Q: What does BEEF-vdW give for Cs5P5Se12 (space group P-4, tetragonal)?
A: The mean atomic volume is 36.8 Å^3/atom.
Experiment gives it a volume of 33.46 Å³/atom (292 K, diffraction).

Task: estimate the BEEF-vdW result for Ga2Y (space group P6/mmm, hexagonal).
Answer: a 4.246 angstrom and cell parameter along the c axis 4.090 angstrom
Experimentally, Ga2Y (P6/mmm) has a = 4.2, c = 4.1 Å.

Task: estimate the r2SCANh result for m-lanthanum vanadate.
Answer: calculated direct gap E_g^dir 5.00 eV

Q: What does vdW-DF2 give for wurtzite InN (space group P63mc) (remark: without LO-TO splitting)?
A: The maximum zone-center phonon frequency (no LO-TO splitting) is 504 cm^-1.
Experiment gives InN (F-43m) a highest zone-centre phonon of 457 cm⁻¹ (film, Raman scattering).

Q: What does rVV10 give for Nb3Ir (space group Pm-3n)?
A: The mean atomic volume is 17.6 Å^3/atom.
When it is measured, the volume is 16.92 Å³/atom (diffraction).

Task: estimate the vdW-DF2 result for YbAl2 (space group Fd-3m).
Answer: enthalpy of formation -0.41 eV per atom

Q: What does optB86b-vdW give for L12 PtFe3?
A: The magnetic moment per atom is 2.10 Bohr magnetons per atom.
Experimentally, it has a saturation moment per atom of 2.15 μB.

Task: estimate the GGA-PBEsol result for Cu2CsI3 (space group Cmcm, orthorhombic).
Answer: mean atomic volume 33.4 Å^3/atom
In experiments on it, the volume is 34.94 Å³/atom (diffraction).

Q: What does B3LYP give for Re2O7 (space group P212121) (remark: it relaxed far from the starting structure)?
A: The calculated band gap E_g is 4.61 eV.

Q: What does r²SCAN give for half-Heusler SnPtTi?
A: The mean atomic volume is 19.8 Å^3/atom.
As measured, it has a volume of 19.48 Å³/atom (diffraction).

Q: What does r2SCAN0 give for Al4BaSe7 (space group Pc, monoclinic)?
A: The calculated direct gap E_g^dir is 4.40 eV.

Task: estimate the PBE+D3 result for La3Si2 (space group P4/mbm, tetragonal).
Answer: mean atomic volume 26.8 Å^3/atom

Task: estimate the r2SCANh result for Au2Hf (space group I4/mmm, tetragonal).
Answer: a 3.544 angstrom and cell parameter along the c axis 8.731 angstrom
Experimentally, Au2Hf (I4/mmm) has a = 3.527, c = 8.663 Å (MoSi2 type).

Q: What does optB86b-vdW give for La3Te4 (space group I-43d, cubic)?
A: The enthalpy of formation is -1.64 eV per atom.

Q: What does RPBE give for inverse spinel NiFe2O4 (space group Imma)?
A: The mean atomic volume is 10.7 Å^3/atom.

Q: What does B3LYP, Reuss's bound, as under hydrostatic pressure give for Ca(OH)2 (calcium hydroxide) (space group P-3m1, trigonal)?
A: The bulk modulus B_0 is 17 GPa.
In experiments on it, the bulk modulus is 39.6 GPa (trigonal portlandite (brucite group), single crystal, Brillouin spectroscopy).

Task: estimate the HSE06+D3 result for TlPbI3 (thallium lead iodide) (space group Cmcm, orthorhombic).
Answer: enthalpy of formation -0.68 eV per atom

Task: estimate the r2SCAN+D4 result for hcp zinc (space group P63/mmc, hexagonal).
Answer: sound velocity, longitudinal 4.39 km s⁻¹, transverse sound velocity v_t 2.47 km s⁻¹ and θ_D 331 K
In the lab, Zn (P63/mmc) shows a longitudinal speed of sound of 4.17 km/s (polycrystal, 293 K), a transverse speed of sound of 2410 m/s (from measured elastic properties) and a Debye temperature of 308 K (calorimetric).

Task: estimate the r2SCAN+D3 result for empressite (AgTe).
Answer: a 19.878 angstrom, b 8.932 angstrom and cell parameter along the c axis 4.651 angstrom
As measured, it has a = 20.1, b = 8.882, c = 4.614 Å (diffraction, on the paper's own axes).

Task: estimate the HSEsol result for BaLiB9O15 (space group R-3c, rhombohedral).
Answer: a 10.934 angstrom and cell parameter along the c axis 17.033 angstrom
Measurements on it find a = 10.982, c = 17.067 Å (diffraction).

Q: What does RPBE give for B2 PdSc?
A: The enthalpy of formation is -0.88 eV per atom.
Experimentally, it has a formation enthalpy of -178 kJ/mol (give or take 0.023, by direct synthesis calorimetry).

Task: estimate the BLYP result for H3PO4 (phosphoric acid) (space group P21/c, monoclinic) (remark: it relaxed far from the starting structure).
Answer: mean atomic volume 18.7 Å^3/atom
Experimentally, H3PO4 (P21/c) has a volume of 9.77 Å³/atom (295 K, diffraction).

Q: What does PBE+U give for FeGeO6H6 (space group P1, triclinic)?
A: The orientation-averaged shear modulus G is 46.5 GPa, the E_iso is 115 GPa and the ν (polycrystalline) is 0.237.

Task: estimate the r2SCAN0 result for TiAl3-type Pd3Ta.
Answer: enthalpy of formation -0.60 eV per atom
As measured, Pd3Ta (I4/mmm) has a formation enthalpy of -144.4 kJ/mol (direct synthesis calorimetry at 1473 K).

Q: What does r2SCAN with independent particles and HSE06's gap, where absorption reaches 1 per μm give for K2NiF4-type strontium orthotitanate (on the r2SCAN structure) (remark: by direct transitions alone, 0.32 eV above the indirect gap)?
A: The calculated optical bandgap is 3.84 eV.
Experimentally, it has a band gap of 3.25 eV (powder, photoelectrochemical photocurrent spectrum).

Q: What does RPBE give for monoclinic cupric oxide (space group C2/c, monoclinic)?
A: The enthalpy of formation is -0.46 eV per atom.
When it is measured, the formation enthalpy is -157.3 kJ/mol (monoclinic).

Task: estimate the r2SCAN0 result for UB4 (uranium tetraboride) (space group P4/mbm, tetragonal).
Answer: enthalpy of formation -0.78 eV per atom
When UB4 (P4/mbm) is measured, the formation enthalpy is -245.7 kJ/mol (298 K).

Task: estimate the LDA result for Sn2Hg3K2S8 (space group Aea2, orthorhombic).
Answer: calculated band gap E_g 1.07 eV
Measurements on it find a band gap of 2.39 eV (α, orthorhombic).

Task: estimate the PBE0 result for B2 cesium bromide (remark: without LO-TO splitting).
Answer: maximum zone-center phonon frequency (no LO-TO splitting) 60 cm^-1
In the lab, CsBr (Pm-3m) shows a highest zone-centre phonon of 76.39 cm⁻¹ (measured phonon dispersion).

Task: estimate the rev-vdW-DF2 result for GaSb (gallium antimonide).
Answer: bulk modulus B_0 46 GPa
Experiment gives it a bulk modulus of 57 GPa (zincblende).

Q: What does AM05 give for rock-salt hafnium carbide?
A: The mean atomic volume is 12.2 Å^3/atom.

Task: estimate the optB86b-vdW result for NaCl-type strontium oxide (remark: without LO-TO splitting).
Answer: maximum zone-center phonon frequency (no LO-TO splitting) 211 cm^-1
Experiment gives it a highest zone-centre phonon of 227 cm⁻¹ (infrared dielectric response).